First-principles data

| compound | space group | system | measured | method | remark | result |
|---|---|---|---|---|---|---|
| NbSe₂Te₂W | P6̄m2 | Sb_Te defect, 12.5% Sb-doped | - | r2SCAN+D3(BJ) | - | density of states within about 0.4 eV of the Fermi energy 0.379 states/eV per atom |
| TaMoN₂ (tantalum molybdenum nitride) | P3m1 | - | - | PBE | - | density of states within about 0.4 eV of the Fermi energy 0.328 states/eV per atom |
| HoScSb₂ (holmium scandium antimonide) | R3̄m | - | - | PBEsol | - | density of states within about 0.2 eV of the Fermi energy 4.549 states/eV per atom; average vF 0.386 10⁵ m/s; spin polarization near EF -95.50 %; maximum local spin moment 3.576 Bohr magnetons |
| Co₂NiSi₆ (cobalt nickel silicide) | P3̄m1 | (112̄0) surface, thickness t = 7.5 Å | - | rev-vdW-DF2 | doubtful: it includes the strain energy of another functional's geometry | γ_surf 1.80 J/m² |
| Ba₂ZrSnO₆ (barium zirconium tin oxide) | P4/mmm | Cuᵢ⁰ defect, supercell size: 30 atoms | - | PBEsol | - | maximum displacement of a host atom from its unrelaxed position 0.454 Å |
| CN₂Ti₃ | P3̄m1 | V_Ti⁰ defect (next to 3 C and 3 N), supercell size: 24 atoms | - | TPSS | - | density of states within about 0.4 eV of the Fermi energy 0.243 states/eV per atom |
| TiCrH (titanium chromium hydride) | Amm2 | (1 1 0) surface, thickness t = 8.7 Å | - | PBE | doubtful | density of states within about 0.2 eV of the Fermi energy 0.860 states/eV per atom |
| TiNb₂N₃ (titanium niobium nitride) | Cmcm | - | - | PET-OMat-S (machine-learned potential) | - | enthalpy of formation -1.27 eV/atom |
| Mn₂ZnS₃ (manganese zinc sulfide) | Immm | (0 0 1) surface, thickness t = 21.4 Å | - | HSE03 | not the ground state | maximum local spin moment 4.366 Bohr magnetons |
| hexagonal BiNa₃ | P6₃/mmc | (0001) surface, thickness t = 19.3 Å | BiNa3 (monolayer (single triple layer), (001) oriented, P63/mmc): band gap 0.44 eV (monolayer, film, 5 K, scanning tunnelling spectroscopy) | HSE06 | - | theoretical smallest direct gap 0.401 eV |
| D03 Fe₃Si | - | (1 1 0) surface, thickness t = 4.0 Å | - | PBE | - | magnetic moment 1.70 Bohr magnetons per atom |
| Sn5Ge2Si3 | R3m | Tl substituting for Sn (site 2 of 5), 20% Tl | - | PBEsol | - | density of states within about 0.4 eV of the Fermi energy 0.371 states/eV per atom |
| ordered Mg₀.₅Cd₀.₅SiAs₂ | I4̄ | - | - | PBE+D3 | - | directionally averaged hole effective mass (harmonic mean) 0.198 m_e; ΔE_mix vs. I4̄2d MgSiAs₂ and I4̄2d CdSiAs₂ -1.197 meV per atom |
| monoclinic BLiO₂ | - | (0 1 0) surface, thickness t = 6.6 Å | - | HSE06@PBE | - | electron affinity 0.89 eV |
| Ag₂GeMgS₄ | Ama2 | - | - | r2SCAN | doubtful: it includes the strain energy of another functional's geometry | enthalpy of formation -0.65 eV/atom |
| ordered InP₀.₅Sb₀.₅ | R3m | (112̄0) surface, thickness t = 4.4 Å | - | PBE+D3(BJ) | doubtful: it includes the strain energy of another functional's geometry | γ_surf 0.49 J/m² |